Computed values

At the DD-RSH-CAM level, In4S2Te3Se (P1, no. 1) (-1% (010) biaxial strain) shows a computed direct gap Eg,dir of 2.100 eV.

According to HSE06, ScLaN2 (R3m, no. 160) has a computed direct gap Eg,dir of 0.793 eV.

According to r2SCAN, Na2SiTeO6 (R3, no. 146) has a computed direct gap Eg,dir of 4.267 eV.

At the M08-SO level, LaSeO3F (P-1, no. 2) ([001] axis strained by -4.5%, remaining dimensions unchanged) shows a computed direct gap Eg,dir of 8.328 eV.

According to HSE06, chalcopyrite CuAlS2 (I-42d) (+3% biaxial strain in the (110) plane, other dimensions held) has a computed direct gap Eg,dir of 2.856 eV, a ΔE vs. the undeformed cell of 18.67 meV atom⁻¹ and a mean in-plane stress σ∥ (positive = tensile) of 5.003 GPa. Experimentally, unstrained CuAlS2 (chalcopyrite, I-42d) has a band gap of 3.5 eV.

At the HSE06 level, PbK2F2Cl2 (I4/mmm, no. 139) shows a computed direct gap Eg,dir of 4.503 eV.

According to GW (G0W0@HSE06), ScCsSe2 (C2/c, no. 15) has a computed direct gap Eg,dir of 4.359 eV.

At the r2SCAN level, NaTlSeTe (I212121) shows a computed direct gap Eg,dir of 1.010 eV.

At the HSE06 level, MgAg2GeSe4 (I-42m) (on the lattice of MgAg2SnSe4) shows a computed direct gap Eg,dir of 1.099 eV.

At the r²SCAN+D3(BJ) level, LaAsO4 (I41/amd) shows a computed direct gap Eg,dir of 4.922 eV.

At the BEEF-vdW level, SnGeSeTe (R3m) (-3% biaxial strain in the (0001) plane) shows a computed direct gap Eg,dir of 0.670 eV.

According to PBEsol, ordered In0.25Ga0.75As (P-4m2, no. 115) (remark: doubtful: the gap is so narrow that the bands may be crossed or inverted) has a computed direct gap Eg,dir of 0.083 eV. In experiments on In0.25Ga0.75As (alloy, F-43m), the band gap is 1.18 eV (film, strained on GaAs, optical measurement).

According to HSE06, ordered Cd0.2Zn0.8Se (R3m, no. 160) has a computed direct gap Eg,dir of 1.891 eV. As measured, Cd0.2Zn0.8Se (alloy, zincblende, F-43m) has a band gap of 2.37 eV (film, 300 K, spectroscopic ellipsometry).

At the r2SCAN level, AlGa2P3 (I-4m2, no. 119) (biaxially strained by +3% in the (001) plane, cell otherwise fixed) shows a computed direct gap Eg,dir of 1.868 eV.

At the HSE06 level, rutile germania (-1.5% (110) biaxial strain) shows a computed direct gap Eg,dir of 4.155 eV. As measured, unstrained GeO2 (rutile, P42/mnm) has a band gap of 4.68 eV (10 K, optical absorption).

According to HSE06, Al2GaIn3N6 (P3m1, no. 156) (-2.4% (0001) biaxial strain) has a computed direct gap Eg,dir of 1.480 eV, a ΔE vs. the undeformed cell of 16.32 meV atom⁻¹ and a mean in-plane stress σ∥ (positive = tensile) of -8.654 GPa.

According to r²SCAN+D3(BJ)-ATM, Cs2PdTe2 (Immm) has a computed direct gap Eg,dir of 1.531 eV.

At the HSE06 level, YNaSeTe (R3m, no. 160) shows a computed direct gap Eg,dir of 3.062 eV.

According to HSE06, Sn2SrTe3 (P-3m1, no. 164) has a computed direct gap Eg,dir of 1.074 eV.

According to HSE06, gallium tantalate (Cmmm, no. 65) ([100] axis strained uniaxially by +1%) has a computed direct gap Eg,dir of 3.520 eV.

At the HSE06 level, Be2PdO4 (Cmmm) shows a computed direct gap Eg,dir of 3.590 eV.

According to HISS+SOC, AgCuTl2Te4 (I-4) (remark: doubtful: the gap is so narrow that the bands may be crossed or inverted) has a computed direct gap Eg,dir of 0.106 eV.

According to HSE06, SrLi2Na2P2 (R-3m, no. 166) has a computed direct gap Eg,dir of 1.968 eV.

According to PBE0, IrNaTe2 (P63/mmc, no. 194) (biaxially strained by +1.5% in the (0001) plane, cell otherwise fixed) has a computed direct gap Eg,dir of 1.814 eV, a ΔE vs. the undeformed cell of 5.789 meV atom⁻¹ and a mean in-plane stress σ∥ (positive = tensile) of 2.320 GPa.

At the HISS level, ScGeIO6 (P312) shows a computed direct gap Eg,dir of 3.601 eV.

According to HISS, ordered Si0.25Ge0.75 (R3m, no. 160) has a computed direct gap Eg,dir of 1.454 eV.

At the RS-DDH level, Fr2KYI6 (Fm-3m) (on the lattice of Fr2KYBr6) shows a computed direct gap Eg,dir of 4.950 eV.

According to r²SCAN+D3(BJ), AsSBr (P21/m, no. 11) has a computed direct gap Eg,dir of 1.487 eV.

At the r2SCAN level, FrAu2CuS2 (C2/m) shows a computed direct gap Eg,dir of 2.021 eV.

According to HSE06, InAl2N3 (P-3m1) (+1.6% uniaxial strain along [11-20], other dimensions held) has a computed direct gap Eg,dir of 4.023 eV.

At the HSE06+D3 level, indium monosulfide (R-3m, no. 166) (under +4.5% shear between [11-20] and [0001]) shows a computed direct gap Eg,dir of 1.739 eV, a ΔE vs. the undeformed cell of 0.961 meV atom⁻¹ and a stress in shear of 0.251 GPa. Experiment gives unstrained InS (β, orthorhombic) a smallest direct gap of 2.58 eV.

According to HSE06, ordered Sn0.125Si0.875 (R3m, no. 160) has a computed direct gap Eg,dir of 1.079 eV.